Computed values

When orthorhombic Cd₂ZnTe₃ (space group Imm2, no. 44) (-3% biaxial strain in the (010) plane) is calculated with PET-MAD-S 1.6 (machine-learned potential) (remark: without LO-TO splitting), the ω_max(Γ) is 181 cm^-1.
We ran GGA-PBEsol on orthorhombic Nb₃CrN₄ (space group Imm2, no. 44) (at 6 GPa) and found that its length of lattice vector a is 2.871 angstrom, its lattice parameter b is 11.10 angstrom, its c is 4.943 angstrom, its mass per unit volume is 8.154 g/cm³, its average nearest-neighbor distance ⟨dNN⟩ is 2.125 angstrom and its smallest first-neighbour distance of niobium is 2.130 angstrom.
When monoclinic YSc₆InN₈ (space group C2/m, no. 12) (+1.5% biaxial strain in the (001) plane) is calculated with GGA-PBEsol, the calculated VBM–CBM gap is 0.33 eV.
When tetragonal Co₂Ir (space group I4/mmm, no. 139) (at 5 GPa) is calculated with GGA-PBEsol, the ΔV/V is -1.762 %.
When C15 HfNi₂ (space group Fd-3m, no. 227) is calculated with DFT-LDA, the heat of formation is -0.55 eV per atom.
When rock-salt NdSe (space group Fm-3m) is calculated with LDA (VWN), the DOS near EF (about ±0.2 eV) is 5.912 states/eV per atom, the mean Fermi velocity ⟨vF⟩ is 0.445 10⁵ m/s, the spin polarization near EF is 95.34 % and the largest single-site spin moment (m_max) is 3.494 μB. Measurements on it find an ordered moment of 1.57 μB (cubic, for Nd, 4.2 K).
When HgClI (space group P-4m2) is calculated with PET-MAD-S 1.6+D3(BJ) (machine-learned potential), the mean atomic volume is 33.8 Å³ per atom.
We ran rSCAN on paraelectric hexagonal YMnO₃ (space group P6₃/mmc, no. 194) and found that its magnetic moment is 0.80 μ_B/atom. When YMnO3 (hexagonal, P63cm) is measured, the saturation moment per atom is 0.04 μB (in a saturating field, average per Mn over oxygen-deficient strained film on Al2O3 with coexisting ferromagnetic and antiferromagnetic regions, SQUID magnetometry).
We ran GGA-PBEsol on monoclinic ordered Ge₁.₅Si₁.₅N₄ (space group Pm, no. 6) (-1.5% uniaxial strain along [010]) and found that its mean atomic volume is 11.3 Å³ per atom.
We ran GGA-PBEsol on tetragonal ordered Mg₀.₅Cd₀.₅Te (space group P-4m2, no. 115) (-0.8% uniaxial strain along [001]) (remark: doubtful: the differences between the cells may be largely numerical noise or rounding; without LO-TO splitting) and found that its ω_max(Γ) is 266 cm^-1.
We ran PBE0 on orthorhombic Cu₃PS₄ (space group Pmn2₁, no. 31) (+4.5% shear strain between [100] and [001]) and found that its calculated direct band gap is 3.036 eV.
When tetragonal Pb₂TiSnO₆ (space group P4/mmm, no. 123) is calculated with r2SCAN+rVV10, the calculated direct band gap is 2.171 eV.
When trigonal ordered In₀.₂₅Ga₀.₇₅Te₀.₂₅Se₀.₇₅ (space group P3m1, no. 156) (+1.5% biaxial strain in the (0001) plane, other dimensions held) is calculated with r2SCAN+rVV10 (remark: without LO-TO splitting), the ω_max(Γ) is 291 cm^-1.
When rhombohedral LiBiSn₂O₆ (space group R3, no. 146) is calculated with SevenNet-0 (machine-learned potential), the single-crystal elastic constant C44 is 54.20 GPa, the ν_VRH is 0.284, the polycrystalline longitudinal sound velocity is 4.996 km/s, the transverse wave speed cT in a polycrystalline solid is 2.745 km/s and the ΘD (elastic) is 387.3 K.
When trigonal SrZn₂N₂ (space group P-3m1, no. 164) is calculated with GGA-PBE, the mean atomic volume is 13.9 Å³ per atom.
We ran GGA-PBE on hexagonal Li₂Pt (space group P6/mmm, no. 191) and found that its mean atomic volume is 13.6 Å³ per atom. As measured, Li2Pt (P6/mmm) has a volume of 13.46 Å³/atom (diffraction).
We ran GGA-PBE on trigonal Pd₅Hg (space group P3m1, no. 156) (+0.5% biaxial strain in the (11-20) plane) and found that its length of lattice vector a is 2.886 angstrom, its c is 27.39 angstrom, its mass per unit volume is 12.39 g/cm³, its average nearest-neighbor distance ⟨dNN⟩ is 2.796 angstrom, its smallest first-neighbour distance of mercury is 2.861 angstrom and its longest Hg–X distance (X = first-shell neighbor) is 2.902 angstrom.
When SrSi6N8 (space group Imm2) (-4.5% uniaxial strain along [001]) is calculated with PET-OMat-S (machine-learned potential), the E(ε) − E(0) is 25.15 meV per atom and the axial stress under uniaxial loading (tensile positive) is -14.53 GPa.
When rhombohedral BaHgTe₂ (space group R-3m, no. 166) (on the lattice of PbHgTe2) is calculated with GGA-PBEsol, the average nearest-neighbor distance ⟨dNN⟩ is 3.037 angstrom and the ⟨d⟩ from the Ba site to its 6 NNs is 3.267 angstrom.
When clinoenstatite-type MgGeO₃ (at 4.5 GPa) is calculated with PBEsol+D3(BJ), the harmonic average of the effective mass of holes over crystal directions is 1.880 mₑ.
We ran r²SCAN on cubic RbZnF₃ (+2% biaxial strain in the (110) plane, other dimensions held) and found that its calculated VBM–CBM gap is 4.45 eV.
When rhombohedral YSc₂GaN₄ (space group R-3m, no. 166) (R-3m order with 20% unlike pairs) is calculated with GGA-PBE, the harmonic average of the effective mass of holes over crystal directions is 0.639 mₑ and the total energy with respect to the R3m configuration with 20% unlike-atom pairs is 0.396 meV per atom.
We ran r2SCAN+D4 on cubic CuAl₃ (space group Pm-3m, no. 221) and found that its mean atomic volume is 14.5 Å³ per atom.
We ran GW (G0W0 from LDA) on wurtzite BN and found that its calculated VBM–CBM gap is 6.99 eV. Experimentally, BN (hexagonal, P63/mmc) has a band gap of 5.9 eV.
We ran Vashishta (force field) on InP (-2.25% uniaxial strain along [110], other dimensions held) and found that its lowest ω_opt(Γ) (< 0 if imaginary) is 336.1 cm^-1.
We ran WC on trigonal ordered Ga₀.₇₅Al₀.₂₅N (space group P3m1, no. 156) (+1.6% uniaxial strain along [0001], other dimensions held) and found that its calculated VBM–CBM gap is 2.15 eV. In experiments on Ga0.75Al0.25N (alloy, P63mc), the band gap is 3.95 eV (film, 106 nm, 300 K, spectroscopic ellipsometry).
When orthorhombic Cd₃Mg₃S₅Se (space group Pmm2, no. 25) is calculated with GGA-PBE (remark: doubtful: it includes the strain energy of another functional's geometry), the heat of formation is -0.91 eV per atom.
We ran GGA-PBEsol on orthorhombic HfSnO₄ (space group Cmmm, no. 65) (-2.25% biaxial strain in the (001) plane, other dimensions held) and found that its static dielectric constant is 16.2.
When monoclinic ordered AlP₀.₇₅As₀.₂₅ (space group Pm, no. 6) is calculated with WC, the harmonic average of the effective mass of holes over crystal directions is 0.391 mₑ.
We ran PET-OMAD-S (machine-learned potential) on rock-salt LaS (space group Fm-3m) and found that its mean atomic volume is 24.7 Å³ per atom. Experiment gives it a volume of 25.08 Å³/atom (diffraction).
When tetragonal Zn₂PCl (space group P-4m2, no. 115) is calculated with SevenNet-0 (machine-learned potential), the heat of formation is -0.27 eV per atom.
When rhombohedral BiScO₃ (space group R3c, no. 161) (-1.5% biaxial strain in the (0001) plane, other dimensions held) is calculated with LDA+SOC, the average electron effective mass is 0.82 mₑ.